DFT results

HSE06 run on InGaS3 (#160) finished: computed minimum direct band gap = 1.97 eV [expt.: InGaS3 (P61): band gap = 2.73 eV (imaging spectroscopic ellipsometry)]
a fit to the RPA's screening (on r2SCAN's bands) run on stannite Cu2HgGeS4 (I-42m) finished: inverse screening radius = 1.26 Å⁻¹
r2SCAN+rVV10 run on Ba2GeS4 (#62) (remark: without LO-TO splitting) finished: highest optical phonon frequency at Γ = 430 1/cm
r2SCAN run on NbGa2Al (#139) finished: density = 6.93 g/cm^3, energy above the convex hull of competing phases = 51 meV/atom, cohesive energy = 4.30 eV atom⁻¹, density of states at the Fermi level = 0.14 per eV per atom
r2SCAN+rVV10 run on Sr2Pd2GeP (#187) finished: average volume per atom = 23 Å³ per atom
r2SCAN+rVV10 run on Y3AlBr3 (Pm-3m) finished: magnetic moment per atom = 0.0 μ_B/atom
r2SCAN+rVV10 run on ThNiAsN (#129) finished: magnetic moment per atom = 0.0 μ_B/atom
r2SCAN+D3 run on tetradymite-type Bi2Te2Se (R-3m) finished: average volume per atom = 33 Å³ per atom
r2SCAN run on NbMoSi4 (P4/mmm) finished: density = 5.97 g/cm^3, energy above the convex hull of competing phases = 62 meV/atom, cohesive energy = 5.56 eV atom⁻¹, density of states at the Fermi level = 0.21 per eV per atom
r2SCAN+rVV10 run on TlInS2 (#227) finished: density = 6.76 g/cm^3, energy above the convex hull of competing phases = 71 meV/atom, cohesive energy = 3.43 eV atom⁻¹
r2SCAN+rVV10 run on Ba2Sr (#63) finished: density = 3.33 g/cm^3, cohesive energy = 2.12 eV atom⁻¹
r2SCAN run on Na2LiNb3O9 (#158) finished: magnetic moment per atom = 0.0 μ_B/atom